Computed values

PET-MAD-S 1.6 (machine-learned potential) predicts that Cd3 Ga1 Sn4 Sr2 (P-4m2) has an atomic volume of 28.1 Å³/atom.

r2SCAN+rVV10 gives cinnabar-type HgO an atomic volume of 16.1 Å³/atom. Measurements on HgO (Imm2) find a volume of 16.13 Å³/atom (diffraction).

SOGGA predicts that Hf1 N2 V1 Zr1 (Cm) has an atomic volume of 12.4 Å³/atom.

MS1 predicts that Cd1 Mg2 Te4 Zn1 (Pmm2) has an atomic volume of 32.9 Å³/atom.

DFT-PBEsol gives AgZn2GaS4 (C2) an atomic volume of 20.1 Å³/atom.

PET-OMAD-S+D3(BJ) (machine-learned potential) gives Cl4 P3 Sb1 Zn4 (Cm) an atomic volume of 21.9 Å³/atom.

PET-MAD-S 1.6 (machine-learned potential) predicts that Au1 I4 Tl1 (C2/m) (under 2 GPa) has an atomic volume of 36.3 Å³/atom.

Stillinger-Weber (force field) predicts that ordered Cd<sub>0.6</sub>Hg<sub>0.4</sub>Se (R3m) has an atomic volume of 27.9 Å³/atom.